Calculated properties

Task: estimate the HSE06 result for Mn5Ru in Amm2 (remark: doubtful: it relaxed to a cell whose proportions differ from the given one's by over 8%).
Answer: D(E) averaged from about 0.2 eV below to about 0.2 eV above E$_{F}$ 0.829 states/eV per atom

Task: estimate the TASK result for TiC in P-6m2.
Answer: D(E) averaged from about 0.2 eV below to about 0.2 eV above E$_{F}$ 0.129 states/eV per atom

Task: estimate the PBEsol result for Co5AlCu in I4mm (+0.8% biaxial strain in the (001) plane).
Answer: D(E) averaged from about 0.2 eV below to about 0.2 eV above E$_{F}$ 1.095 states/eV per atom, spin polarisation near the Fermi level -61.56 %, largest on-site spin moment 1.710 Bohr magnetons, energy difference ΔE with respect to the unstrained lattice 0.434 meV per atom and mean in-plane normal stress in the tension-positive convention 0.850 GPa

Task: estimate the SOGGA11 result for Rh$_{4}$CuAl$_{5}$ in P4/mmm ((001) biaxial strain, ε = +1.2%) (remark: doubtful).
Answer: D(E) averaged from about 0.2 eV below to about 0.2 eV above E$_{F}$ 0.313 states/eV per atom

Task: estimate the r²SCAN result for Zr$_{5}$Mo$_{2}$ in I4/mmm.
Answer: D(E) averaged from about 0.2 eV below to about 0.2 eV above E$_{F}$ 1.114 states/eV per atom

Q: What does WC give for MnTe in P63/mmc?
A: The D(E) averaged from about 0.2 eV below to about 0.2 eV above E$_{F}$ is 0.448 states/eV per atom, the ⟨v$_{F}$⟩ is 2.982 10⁵ m/s and the largest on-site spin moment is 3.708 Bohr magnetons.
In experiments on it, the ordered moment is 4.62 μB (for Mn, at 2 K, by neutron diffraction, on a single crystal).

Task: estimate the PBEsol result for CaLa3Te4 in Cmmm.
Answer: D(E) averaged from about 0.2 eV below to about 0.2 eV above E$_{F}$ 0.569 states/eV per atom

Task: estimate the PBEsol result for D1a WNi$_{4}$.
Answer: D(E) averaged from about 0.2 eV below to about 0.2 eV above E$_{F}$ 0.923 states/eV per atom